Computed values

With r2SCAN, we obtain for InLi2O4Sc in I-4m2, tetragonal (remark: without LO-TO splitting) a highest-frequency Γ mode without LO–TO splitting of 589 1/cm.
With PET-OMat-S (machine-learned potential), we obtain for WGeO4 in R-3m (remark: without LO-TO splitting) a highest-frequency Γ mode without LO–TO splitting of 935 1/cm.
Calculations on TiCrC2 in R-3m with PET-OMat-S (machine-learned potential) (remark: without LO-TO splitting) yield a highest-frequency Γ mode without LO–TO splitting of 690 1/cm.
Calculations on ReW3 in Immm, orthorhombic with r2SCAN (remark: without LO-TO splitting) yield a highest-frequency Γ mode without LO–TO splitting of 210 1/cm.
Calculations on AsClInSc in R3m, rhombohedral (at 8 GPa) with r²SCAN+rVV10 (remark: without LO-TO splitting) yield a highest-frequency Γ mode without LO–TO splitting of 413 1/cm.
Calculations on Cd2ZnF6 in P-3m1 with SevenNet-l3i5 (machine-learned potential) (remark: without LO-TO splitting) yield a highest-frequency Γ mode without LO–TO splitting of 367 1/cm.
With PBEsol, we obtain for ordered Ta0.5Nb0.5Sb in Imm2, orthorhombic (remark: without LO-TO splitting) a highest-frequency Γ mode without LO–TO splitting of 238 1/cm.
Calculations on NaO3P in R3m, rhombohedral (using the AgPO3 cell parameters) with rev-vdW-DF2 (remark: without LO-TO splitting) yield a highest-frequency Γ mode without LO–TO splitting of 1208 1/cm.
With PBE, we obtain for rocksalt FLi (remark: without LO-TO splitting) a highest-frequency Γ mode without LO–TO splitting of 272 1/cm. When it is measured, the highest zone-centre phonon is 305.2 cm⁻¹.
With LAK, we obtain for a free-standing 2D crystal of MoTe2 (remark: without LO-TO splitting) a highest-frequency Γ mode without LO–TO splitting of 283 1/cm.
With WC, we obtain for AuCl2Cu in P3m1, trigonal (remark: without LO-TO splitting) a highest-frequency Γ mode without LO–TO splitting of 308 1/cm.
With MACE-MPA-0 (machine-learned potential), we obtain for Ca2NbO6Sc in Pmm2, orthorhombic (remark: without LO-TO splitting) a highest-frequency Γ mode without LO–TO splitting of 764 1/cm.
Calculations on ordered Sn0.125Si0.875 in Amm2, orthorhombic with PET-OMat-S (machine-learned potential) (remark: without LO-TO splitting) yield a highest-frequency Γ mode without LO–TO splitting of 482 1/cm.
Calculations on F4KSc in I-4m2, tetragonal with LDA (remark: doubtful; without LO-TO splitting) yield a highest-frequency Γ mode without LO–TO splitting of 599 1/cm.
With BLYP, we obtain for CN2Ta6 in P312, trigonal (remark: without LO-TO splitting) a highest-frequency Γ mode without LO–TO splitting of 649 1/cm.
With MACE-MPA-0 (machine-learned potential), we obtain for AgAl4Cu in I422, tetragonal (remark: without LO-TO splitting) a highest-frequency Γ mode without LO–TO splitting of 294 1/cm.